formula; symmetry; system; theory; result; experiment
InGaS₃; Cmc2₁, #36; uniaxial [001] strain of +1%; HSE06+D3(BJ); calculated smallest direct gap 2.868 eV; unstrained InGaS3 (P61): band gap 2.73 eV (imaging spectroscopic ellipsometry)
α-magnesium sesquicarbide; -; ε_biax = -2% in the (001) plane; PBEsol; mean electron mass 0.46 electron masses; -
MgZnSSe; Pm, #6; ε_biax = +0.8% in the (001) plane; GW (G0W0 from r2SCAN); calculated band gap 3.62 eV; -
La₃Pt₇Pd₂; R3̄m, #166; -; PBEsol; volume 18.8 Å³ per atom; -